Compound & Space group & Case & Functional & Result & measured \\
\hline
MgCd$_2$Zn$_3$O$_6$ & Cm, monoclinic & - & r²SCAN & volume 13 Å³/atom & - \\
rock-salt strontium selenide & Fm-3m, cubic & +2% biaxial strain in the (001) plane & PET-MAD-S 1.6 (machine-learned potential) & volume 32 Å³/atom & unstrained SrSe (Fm-3m): volume = 30.23 Å³/atom (diffraction) \\
rutile magnesium fluoride & - & +0.8% biaxial strain in the (001) plane & GW (G0W0 from PBE) & calculated band gap 11.1 eV & unstrained MgF2 (P42/mnm): optical gap = 11.8 eV (single crystal) \\
Ge$_4$Si$_3$C & Cm, monoclinic & -3.6% biaxial strain in the (001) plane, other dimensions held & r²SCAN & density of states within about 0.2 eV of the Fermi level 0.079 states/eV per atom; mean in-plane stress, positive in tension -9.656 GPa & - \\